First-principles data

Q: What does r2SCAN+rVV10 shifted to the HSE06 gap give for Sc2S3 in R-3m?
A: The long-wavelength refractive index is 2.51, the optical dielectric constant is 6.28, the index of refraction n for 589 nm light is 2.70, the static electronic birefringence is 0.217, the birefringence at a wavelength of 589 nm is 0.269 and the Abbe number Vd is 9.6.

Task: estimate the r2SCAN+U+rVV10 shifted to the HSE06 gap result for MgInVCl6 in C2.
Answer: long-wavelength refractive index 1.97, optical dielectric constant 3.88, index of refraction n for 589 nm light 1.89, static electronic birefringence 0.139, birefringence at a wavelength of 589 nm 0.392 and optical absorption edge at 1 μm⁻¹ (direct transitions only) 1.80 eV

Q: What does r2SCAN+rVV10 shifted to the HSE06 gap give for C16H14N2O10 in P-1?
A: The long-wavelength refractive index is 1.80, the optical dielectric constant is 3.24, the index of refraction n for 589 nm light is 1.88, the static electronic birefringence is 0.488, the birefringence at a wavelength of 589 nm is 0.620 and the Abbe number Vd is 12.

Q: What does r2SCAN+rVV10 shifted to the HSE06 gap give for ordered SrSe0.5S0.5 in P4/nmm?
A: The long-wavelength refractive index is 2.13, the optical dielectric constant is 4.53, the index of refraction n for 589 nm light is 2.22, the static electronic birefringence is 0.001, the birefringence at a wavelength of 589 nm is 0.002 and the Abbe number Vd is 16.

Q: What does r2SCAN shifted to the HSE06 gap give for TlAg2GaS4 in I-4?
A: The long-wavelength refractive index is 2.74, the optical dielectric constant is 7.50, the index of refraction n for 589 nm light is 3.10, the static electronic birefringence is 0.017, the birefringence at a wavelength of 589 nm is 0.107 and the optical absorption edge at 1 μm⁻¹ (direct transitions only) is 1.25 eV.

Task: estimate the r2SCAN+rVV10 shifted to the HSE06 gap result for C13H10F2N2O3 in P-1.
Answer: long-wavelength refractive index 1.73, optical dielectric constant 3.01, index of refraction n for 589 nm light 1.78, static electronic birefringence 0.378, birefringence at a wavelength of 589 nm 0.420 and Abbe number Vd 23

Q: What does r2SCAN shifted to the HSE06 gap give for ZnP2N4 in R-3?
A: The long-wavelength refractive index is 2.03, the optical dielectric constant is 4.13, the index of refraction n for 589 nm light is 2.06, the static electronic birefringence is 0.026, the birefringence at a wavelength of 589 nm is 0.027 and the Abbe number Vd is 47.

Q: What does r2SCAN+rVV10 shifted to the HSE06 gap give for Sr2Ca2BiSbO in I4mm?
A: The long-wavelength refractive index is 2.79, the optical dielectric constant is 7.81, the index of refraction n for 589 nm light is 3.25, the static electronic birefringence is 0.100, the birefringence at a wavelength of 589 nm is 0.103 and the optical absorption edge at 1 μm⁻¹ (direct transitions only) is 1.48 eV.

Q: What does r2SCAN shifted to the HSE06 gap give for beta-LiGaO2?
A: The long-wavelength refractive index is 1.72, the optical dielectric constant is 2.96, the index of refraction n for 589 nm light is 1.74, the static electronic birefringence is 0.011, the birefringence at a wavelength of 589 nm is 0.012 and the Abbe number Vd is 45.
Experiment gives it a refractive index of 1.7791 (single crystal, at 500 nm, greatest principal value) and an electronic permittivity of 2.99 (along a, spectroscopic ellipsometry).

Task: estimate the r2SCAN+rVV10 shifted to the HSE06 gap result for ZrSnO3 in R-3.
Answer: long-wavelength refractive index 2.12, optical dielectric constant 4.51, index of refraction n for 589 nm light 2.22, static electronic birefringence 0.142, birefringence at a wavelength of 589 nm 0.165 and Abbe number Vd 16

Q: What does r2SCAN+rVV10 shifted to the HSE06 gap give for C10H4Cl6N2 in C2/c?
A: The long-wavelength refractive index is 1.84, the optical dielectric constant is 3.39, the index of refraction n for 589 nm light is 1.89, the static electronic birefringence is 0.299, the birefringence at a wavelength of 589 nm is 0.351 and the Abbe number Vd is 22.

Q: What does r2SCAN+rVV10 shifted to the HSE06 gap give for C5H6N3NaO7 in P21/m?
A: The long-wavelength refractive index is 1.79, the optical dielectric constant is 3.21, the index of refraction n for 589 nm light is 1.87, the static electronic birefringence is 0.498, the birefringence at a wavelength of 589 nm is 0.599 and the Abbe number Vd is 12.

Q: What does r2SCAN shifted to the HSE06 gap give for SrGaO2Cl in C2/m?
A: The long-wavelength refractive index is 1.74, the optical dielectric constant is 3.04, the index of refraction n for 589 nm light is 1.77, the static electronic birefringence is 0.039, the birefringence at a wavelength of 589 nm is 0.041 and the Abbe number Vd is 47.

Task: estimate the r2SCAN+rVV10 shifted to the HSE06 gap result for In2(O2)F6 in Fmmm.
Answer: long-wavelength refractive index 1.41, optical dielectric constant 1.98, index of refraction n for 589 nm light 1.42, static electronic birefringence 0.106, birefringence at a wavelength of 589 nm 0.110 and Abbe number Vd 72

Q: What does r2SCAN+rVV10 shifted to the HSE06 gap give for Sr6TeSe5 in C2/m?
A: The long-wavelength refractive index is 2.20, the optical dielectric constant is 4.86, the index of refraction n for 589 nm light is 2.32, the static electronic birefringence is 0.000, the birefringence at a wavelength of 589 nm is 0.001 and the Abbe number Vd is 13.

Task: estimate the r2SCAN shifted to the HSE06 gap result for LaPuCd2Sb2O2 in P4mm.
Answer: long-wavelength refractive index 3.24, optical dielectric constant 10.5, index of refraction n for 589 nm light 3.51, static electronic birefringence 0.101, birefringence at a wavelength of 589 nm 0.198 and optical absorption edge at 1 μm⁻¹ (direct transitions only) 1.33 eV

Task: estimate the r2SCAN+U shifted to the HSE06 gap result for CoAu2InO6 in C2/c.
Answer: long-wavelength refractive index 2.54, optical dielectric constant 6.47, index of refraction n for 589 nm light 2.69, static electronic birefringence 0.481, birefringence at a wavelength of 589 nm 0.555 and optical absorption edge at 1 μm⁻¹ (direct transitions only) 2.98 eV

Task: estimate the r2SCAN+rVV10 shifted to the HSE06 gap result for AgCuSe in Cm.
Answer: long-wavelength refractive index 3.19, optical dielectric constant 10.2, index of refraction n for 589 nm light 3.89, static electronic birefringence 0.183, birefringence at a wavelength of 589 nm 0.830 and optical absorption edge at 1 μm⁻¹ (direct transitions only) 1.14 eV

Task: estimate the r2SCAN+rVV10 shifted to the HSE06 gap result for Cs4Tc6Se13 in C2/c.
Answer: long-wavelength refractive index 2.92, optical dielectric constant 8.52, index of refraction n for 589 nm light 3.52, static electronic birefringence 0.118, birefringence at a wavelength of 589 nm 0.285 and optical absorption edge at 1 μm⁻¹ (direct transitions only) 1.77 eV

Q: What does r2SCAN shifted to the HSE06 gap give for Ca2La4Ti5O18 in R-3m?
A: The long-wavelength refractive index is 2.26, the optical dielectric constant is 5.09, the index of refraction n for 589 nm light is 2.33, the static electronic birefringence is 0.041, the birefringence at a wavelength of 589 nm is 0.045 and the Abbe number Vd is 24.

Q: What does r2SCAN+rVV10 shifted to the HSE06 gap give for Tl3Dy2AcTe6 in C2/m?
A: The long-wavelength refractive index is 2.94, the optical dielectric constant is 8.65, the index of refraction n for 589 nm light is 3.41, the static electronic birefringence is 0.051, the birefringence at a wavelength of 589 nm is 0.066 and the optical absorption edge at 1 μm⁻¹ (direct transitions only) is 2.31 eV.

Task: estimate the r2SCAN shifted to the HSE06 gap result for MgP in P42/mnm.
Answer: long-wavelength refractive index 2.56, optical dielectric constant 6.55, index of refraction n for 589 nm light 2.95, static electronic birefringence 0.098, birefringence at a wavelength of 589 nm 0.126 and optical absorption edge at 1 μm⁻¹ (direct transitions only) 2.12 eV

Q: What does r2SCAN shifted to the HSE06 gap give for Be2As2O7 in C2/c?
A: The long-wavelength refractive index is 1.71, the optical dielectric constant is 2.91, the index of refraction n for 589 nm light is 1.72, the static electronic birefringence is 0.029, the birefringence at a wavelength of 589 nm is 0.030 and the Abbe number Vd is 60.

Task: estimate the r2SCAN+rVV10 shifted to the HSE06 gap result for K2CeHgS4 in P2/m.
Answer: long-wavelength refractive index 2.43, optical dielectric constant 5.90, index of refraction n for 589 nm light 2.58, static electronic birefringence 0.304, birefringence at a wavelength of 589 nm 0.320 and optical absorption edge at 1 μm⁻¹ (direct transitions only) 1.71 eV

Q: What does r2SCAN shifted to the HSE06 gap give for Na4Au2BiAs in Amm2?
A: The long-wavelength refractive index is 3.76, the optical dielectric constant is 14.1, the index of refraction n for 589 nm light is 3.95, the static electronic birefringence is 1.684, the birefringence at a wavelength of 589 nm is 2.157 and the optical absorption edge at 1 μm⁻¹ (direct transitions only) is 0.97 eV.

Q: What does r2SCAN shifted to the HSE06 gap give for 1:2 ordered perovskite Ba3MgTa2O9?
A: The long-wavelength refractive index is 2.03, the optical dielectric constant is 4.14, the index of refraction n for 589 nm light is 2.07, the static electronic birefringence is 0.017, the birefringence at a wavelength of 589 nm is 0.019 and the Abbe number Vd is 37.

Q: What does r2SCAN shifted to the HSE06 gap give for Ho2ReO5 in I4/m?
A: The long-wavelength refractive index is 2.35, the optical dielectric constant is 5.54, the index of refraction n for 589 nm light is 2.55, the static electronic birefringence is 0.214, the birefringence at a wavelength of 589 nm is 0.223 and the optical absorption edge at 1 μm⁻¹ (direct transitions only) is 2.04 eV.

Q: What does r2SCAN shifted to the HSE06 gap give for CsPrW2O8 in C2/c?
A: The long-wavelength refractive index is 2.06, the optical dielectric constant is 4.24, the index of refraction n for 589 nm light is 2.11, the static electronic birefringence is 0.048, the birefringence at a wavelength of 589 nm is 0.051 and the Abbe number Vd is 32.

Q: What does r2SCAN shifted to the HSE06 gap give for MgV2Se4 in C2/m?
A: The long-wavelength refractive index is 3.16, the optical dielectric constant is 9.98, the index of refraction n for 589 nm light is 3.51, the static electronic birefringence is 0.470, the birefringence at a wavelength of 589 nm is 1.379 and the optical absorption edge at 1 μm⁻¹ (direct transitions only) is 1.46 eV.

Q: What does r2SCAN+rVV10 shifted to the HSE06 gap give for Ba3Sb2Se7 in C2/c?
A: The long-wavelength refractive index is 2.60, the optical dielectric constant is 6.76, the index of refraction n for 589 nm light is 3.21, the static electronic birefringence is 0.116, the birefringence at a wavelength of 589 nm is 0.485 and the optical absorption edge at 1 μm⁻¹ (direct transitions only) is 2.05 eV.

Task: estimate the r2SCAN shifted to the HSE06 gap result for Cs3(HPO4)(H2PO4) in Cm.
Answer: long-wavelength refractive index 1.57, optical dielectric constant 2.46, index of refraction n for 589 nm light 1.58, static electronic birefringence 0.035, birefringence at a wavelength of 589 nm 0.035 and Abbe number Vd 75

Task: estimate the r2SCAN shifted to the HSE06 gap result for DyBi2O4Cl in P4/mmm.
Answer: long-wavelength refractive index 2.22, optical dielectric constant 4.92, index of refraction n for 589 nm light 2.30, static electronic birefringence 0.084, birefringence at a wavelength of 589 nm 0.077 and optical absorption edge at 1 μm⁻¹ (direct transitions only) 2.91 eV